Simulation summary

formula; symmetry; case; theory; remark; result; expt.
Ge2ZrTiO6; I4mm; -; GGA-PBEsol; -; reciprocal of the direction-averaged inverse hole effective mass 0.639 m₀; -
ordered Ga0.5Al0.5N; P3m1, trigonal; -; GGA-PBEsol; -; enthalpy of formation -1.02 eV atom⁻¹; -
aluminum nitride (AlN); P-6m2, hexagonal; -; r²SCAN; doubtful: it includes the strain energy of another functional's geometry; energy relative to the rock-salt phase 714.7 meV atom⁻¹; -
rutile-type tungsten dioxide; -; -; DFT-LDA; -; cell volume per atom 10.7 A^3/atom; WO2 (P21/c): volume 11.09 Å³/atom (diffraction)
BaAl2HfO6; P4/mmm; -; MACE-MPA-0 (machine-learned potential); without LO-TO splitting; highest-frequency Γ mode without LO–TO splitting 842 1/cm; -
ordered Ge0.25Si0.75; Cm, monoclinic; biaxial ε_∥ = -2%, (001) plane; Tersoff (force field); -; "elastic strain energy 11.03 meV atom⁻¹; average in-plane stress (σ_xx + σ_yy)/2 (tensile > 0) -4.377 GPa"; -
IrCuAl5; Cm, monoclinic; -; LAK; doubtful: it includes the strain energy of another functional's geometry; enthalpy of formation -0.35 eV atom⁻¹; -
zinc-blende silver iodide; -; -; GGA-PBEsol; -; cell volume per atom 33.5 A^3/atom; volume 34.31 Å³/atom (diffraction)
Sr2BiFeO6; Fm-3m; -; AM05; not the ground state; magnetic moment 0.29 μ_B/atom; -
Cu2O; Pn-3m; +1.6% biaxial strain in the (110) plane; HSE; -; theoretical bandgap energy 1.87 eV; unstrained Cu2O (cuprite, Pn-3m): band gap 2.0 eV
Hf6CoNi3Si6; Cm; -; SCAN; -; mean density of states in a window of roughly ±0.4 eV centred on E_F 0.497 states/eV per atom; -
Fe2PdNi; P4/mmm, tetragonal; -; revTPSS; -; "mean density of states in a window of roughly ±0.2 eV centred on E_F 0.596 states/eV per atom; spin polarization P close to the Fermi level -49.35 %; largest atomic spin magnetic moment 2.787 Bohr magnetons"; -
LiAgCl2; P4/mmm; -; GGA-PBE; -; "elastic modulus C13 30.42 GPa; elastic modulus C33 51.75 GPa; elastic modulus C44 11.30 GPa; ν (Hill average) 0.367; longitudinal sound velocity v_l (polycrystalline) 3.712 km s⁻¹; isotropic aggregate V_S 1.700 km s⁻¹"; -
ordered Rb0.5Li0.5F; C2/c, monoclinic; -; GGA-PBEsol; doubtful; reciprocal of the direction-averaged inverse hole effective mass 6.371 m₀; -
Bi2ScAlO6; P4/mmm, tetragonal; -; r²SCAN; -; "crystal density 8.233 g cm⁻³; average nearest-neighbor distance ⟨d_NN⟩ 2.059 Å; cell length a 5.474 Å; cell length c 3.944 Å; mean distance between the scandium site and the 6 closest atoms 2.011 Å"; -
WBC; P-6m2, hexagonal; -; DFT-LDA; -; "mean density of states in a window of roughly ±0.2 eV centred on E_F 0.519 states/eV per atom; mean Fermi velocity ⟨v_F⟩ 5.125 10⁵ m/s"; -
ordered Sc0.75In0.25N; C2/m, monoclinic; -; GGA-PBE; -; "minimum distance from In to its nearest neighbors 2.337 Å; longest In bond length in the first coordination shell 2.346 Å"; -
ordered BaZr0.5Ti0.5O3; P4mm, tetragonal; -; revPBE; doubtful: it includes the strain energy of another functional's geometry; enthalpy of formation -2.99 eV atom⁻¹; -
HfTi2N3; Immm, orthorhombic; +2.4% [100] uniaxial strain, lateral dimensions fixed; PET-OMat-S (machine-learned potential); -; "elastic strain energy 7.802 meV atom⁻¹; uniaxial stress σ (positive in tension) 9.908 GPa"; -
Pt3Cd3Ga2; Pmm2; -; PET-OMAD-S (machine-learned potential); without LO-TO splitting; highest-frequency Γ mode without LO–TO splitting 207 1/cm; -
hexaiododisilane (SiI3); C2/m, monoclinic; -; r2SCAN+D3(BJ); -; avg. 1NN shell distance (I site) 2.441 Å; -
molybdenum disulfide (MoS2); -; 2D sheet, -1.6% in-plane uniaxial strain perpendicular to the shortest lattice vector; DFT-LDA; -; lowest q = 0 optical phonon frequency ν_opt (minus sign if imaginary) 288.5 1/cm; -
Ag6ZnIn; P4/mmm, tetragonal; -; GGA-PBE; -; enthalpy of formation -0.03 eV atom⁻¹; -
Fe; Im-3m; +1.6% biaxial strain in the (001) plane, other dimensions held; r²SCAN; -; magnetic moment 2.53 μ_B/atom; unstrained Fe (Im-3m): saturation moment per atom 2.22 μB (ground state)
Pt2SSe3; P2/m; -; PET-MAD-S 1.6 (machine-learned potential); doubtful: it includes the strain energy of another functional's geometry; configurational energy (P21/m ordering taken as zero) 2.184 meV atom⁻¹; -
ordered K1.5Li0.5CrO4; P-3m1, trigonal; -; GGA-PBEsol; -; enthalpy of formation -2.07 eV atom⁻¹; -
WSnS4; Imma; +1% uniaxial strain along [010]; GGA-PBEsol; -; cell volume per atom 22.4 A^3/atom; -
MnCoS; F-43m, cubic; at 6 GPa; GGA-PBEsol; -; "cell length a 5.285 Å; crystal density 6.567 g cm⁻³; average nearest-neighbor distance ⟨d_NN⟩ 2.288 Å; minimum distance from Mn to its nearest neighbors 2.288 Å; longest Mn bond length in the first coordination shell 2.288 Å; volume strain ε_V -3.380 %"; -
Sr2TiNbO6; P4/mmm; -1.5% biaxial strain in the (001) plane; r²SCAN; -; "mean density of states in a window of roughly ±0.2 eV centred on E_F 0.211 states/eV per atom; elastic strain energy 7.442 meV atom⁻¹; average in-plane stress (σ_xx + σ_yy)/2 (tensile > 0) -6.633 GPa"; -
GeSi2O6; C222; +1% uniaxial strain along [001]; GGA-PBEsol; -; cell volume per atom 14.7 A^3/atom; -
Si5C3Ge2; I-4m2, tetragonal; biaxial ε_∥ = -0.8%, (001) plane; GGA-PBEsol; -; cell volume per atom 13.7 A^3/atom; -
ordered In1.5Al1.5BN4; P3m1, trigonal; -; GGA-PBE; doubtful: the gap is so narrow that the bands may be crossed or inverted; theoretical smallest direct gap 0.031 eV; -